First-principles data

Task: estimate the r2SCAN+D3(BJ) result for InSbSeTe2 (R3m) (at 4 GPa).
Answer: volume 27.4 Å³/atom

Q: What does DFT (r2SCAN) give for Cs4KCuO2S (P4/mmm)?
A: The volume is 33.8 Å³/atom.

Experimentally, ZnO (P63mc) has a volume of 11.90 Å³/atom (293 K, diffraction).
Task: estimate the DFT (PBEsol) result for ZnO (I4/m).
Answer: volume 14.1 Å³/atom

Measurements on MnNi2Sb (Fm-3m) find a volume of 13.50 Å³/atom (diffraction).
Q: What does DFT (r2SCAN) give for Heusler MnNi2Sb (Fm-3m)?
A: The volume is 13.7 Å³/atom.

Experimentally, AgGaP2Se6 (P-31c) has a volume of 23.44 Å³/atom (diffraction).
Task: estimate the CHGNet 0.3.0+D3(BJ) (machine-learned potential) result for AgGaP2Se6 (P-31c).
Answer: volume 21.7 Å³/atom

Task: estimate the DFT (r2SCAN) result for Sc4Ag2MgAl (R-3m) (+0.75% uniaxial strain along [11-20]).
Answer: volume 20.8 Å³/atom

Task: estimate the r2SCAN+rVV10 result for Nb3SnS5Se3 (P3m1) (at 1.5 GPa).
Answer: volume 20.7 Å³/atom

Experiment gives unstrained Cs2PtI6 (Fm-3m) a volume of 40.73 Å³/atom (diffraction).
Q: What does DFT (r2SCAN) give for vacancy-ordered double perovskite Cs2PtI6 (-0.75% biaxial strain in the (111) plane)?
A: The volume is 42.5 Å³/atom.

Task: estimate the SCAN+rVV10 result for La2MnPd3P4 (P-4m2) (remark: not the ground state).
Answer: volume 17.8 Å³/atom

Q: What does TM give for Al3N2As (I-4m2) (-1.5% biaxial strain in the (001) plane)?
A: The volume is 13.5 Å³/atom.

Q: What does hybrid DFT (HSE06) give for SrCaPb2Te4 (Imma)?
A: The volume is 35.1 Å³/atom.

Task: estimate the hybrid DFT (HSE06) result for ScAuTe2 (R-3m).
Answer: volume 26.4 Å³/atom